Q: What does TM give for Rb2K2BeP2 in R-3m?
A: The volume is 33 Å³ per atom.

Task: estimate the DFT-LDA result for Mg3FeO4 in Pm-3m (remark: not the ground state).
Answer: volume 9 Å³ per atom

Task: estimate the DFT (PBEsol) result for HAlS2 in R3m.
Answer: volume 16 Å³ per atom

Q: What does r2SCAN meta-GGA give for MgBiS2I in C2/m?
A: The volume is 26 Å³ per atom.

In the lab, unstrained V3Sn (Pm-3n) shows a volume of 14.99 Å³/atom (diffraction).
Q: What does HSE06 hybrid DFT give for A15 V3Sn ((001) plane strained biaxially by -0.5%)?
A: The volume is 15 Å³ per atom.

Task: estimate the HISS result for NaCuMgSnSe4 in I-4.
Answer: volume 27 Å³ per atom

Q: What does DFT (PBEsol) give for Cu5Ge in R32 ((0001) plane strained biaxially by +0.8%)?
A: The volume is 12 Å³ per atom.

In the lab, CaF2 (Fm-3m) shows a volume of 13.58 Å³/atom (diffraction).
Task: estimate the MS-PBEl result for calcium fluoride in Pnnm.
Answer: volume 17 Å³ per atom